First-principles data

PET-OMat-S (machine-learned potential) run on SrMgZn2Si2 in P-3m1 finished: average volume per atom = 20.4 Å^3/atom
r2SCAN meta-GGA run on rhombohedral Be1 Cd3 S3 Te1 in R3m, no. 160 finished: ΔHf = -0.75 eV atom⁻¹
TPSS run on Ti2Bi in I4/mmm finished: density of states within about 0.2 eV of the Fermi energy = 1.198 states/eV per atom
r2SCAN meta-GGA run on Ga2AlIn2As5 in R3m finished: effective mass of electrons = 0.04 mₑ
r2SCAN+D3(BJ) run on monoclinic ordered Cs0.25Rb1.75Te in Pm, no. 6 finished: effective mass of electrons = 0.28 mₑ
mBEEF run on Ga3N2As in P3m1, -1% biaxial strain in the (10-10) plane finished: density of states within about 0.4 eV of the Fermi energy = 0.074 states/eV per atom
r2SCAN meta-GGA run on orthorhombic Ag2 Ca1 Ni2 Si4 Sr1 in C222, no. 21 finished: average distance from Sr to its 16 nearest neighbors = 3.239 Å
r2SCAN+rVV10 run on rhombohedral Bi2 Ge1 Te4 in R-3m, no. 166 finished: ΔHf = -0.19 eV atom⁻¹; vs measured: formation enthalpy = -149.8 kJ/mol (298 K, EMF)
DFT (PBEsol) run on orthorhombic B1 Cr1 in Pnma, no. 62 (remark: without LO-TO splitting) finished: highest-frequency Γ mode without LO–TO splitting = 835 1/cm
GFN1-xTB (tight binding) run on rhombohedral Al1 Ga3 In1 N5 in R3m, no. 160, (0001) biaxial strain, ε = +1.6% (remark: without LO-TO splitting) finished: highest-frequency Γ mode without LO–TO splitting = 516 1/cm
DFT (PBEsol) run on CsKLi4AsP in Pmm2 (remark: doubtful) finished: harmonic average of the effective mass of holes over crystal directions = 0.445 mₑ
DFT (PBEsol) run on orthorhombic Ge1 O4 Ti1 in Cmmm, no. 65, at p = 5 GPa finished: softest optical mode frequency at q = 0 (negative if unstable) = 128.0 1/cm
HSEsol+SOC run on hexagonal Ba1 Pt1 Sb1 in P-6m2, no. 187 finished: density of states within about 0.2 eV of the Fermi energy = 0.573 states/eV per atom, average electron speed at the Fermi level = 5.210 10⁵ m/s
PET-OMat-S (machine-learned potential) run on tetragonal ordered Ta0.5Nb0.5Au in P4/mmm, no. 123 finished: G_VRH = 72.11 GPa, Hill-averaged Young's modulus = 191.0 GPa, elastic stiffness c11 = 237.4 GPa, elastic stiffness c12 = 155.2 GPa, elastic stiffness c13 = 142.2 GPa, elastic stiffness c33 = 277.7 GPa
r2SCAN meta-GGA run on monoclinic Na1 O2 Rb1 Zn1 in C2/c, no. 15 finished: computed minimum vertical band gap = 2.432 eV
r2SCAN meta-GGA run on tetragonal Lu6 O2 Pb3 in I4/mmm, no. 139 finished: average volume per atom = 23.0 Å^3/atom
DFT (PBEsol) run on BaAg4Sb2 in R-3m (remark: without LO-TO splitting) finished: highest-frequency Γ mode without LO–TO splitting = 147 1/cm
MS0 run on orthorhombic Ba1 Mg2 O3 in Immm, no. 71 finished: ΔHf = -2.81 eV atom⁻¹
rSCAN run on VRh in Pm-3m finished: average volume per atom = 13.9 Å^3/atom; vs measured: VRh (P4/mmm): volume = 13.58 Å³/atom (diffraction)
DFT (PBEsol) run on hexagonal In1 Li6 Sn1 in P-6m2, no. 187 (remark: without LO-TO splitting) finished: highest-frequency Γ mode without LO–TO splitting = 369 1/cm
DFT-LDA run on rhombohedral In1 Si2 in R-3m, no. 166 finished: ΔHf = 0.21 eV atom⁻¹
r2SCAN meta-GGA run on orthorhombic Ge1 Pt1 Y2 in Amm2, no. 38 finished: density of states within about 0.2 eV of the Fermi energy = 0.444 states/eV per atom, average electron speed at the Fermi level = 4.186 10⁵ m/s
HSE06+D3 run on trigonal Al1 As1 Ge1 Se1 in P3m1, no. 156 (remark: without LO-TO splitting) finished: highest-frequency Γ mode without LO–TO splitting = 423 1/cm
HISS run on orthorhombic O7 Si2 Sr1 Ti1 in Cmcm, no. 63, ε_[001] = -0.75%, uniaxial finished: average volume per atom = 12.3 Å^3/atom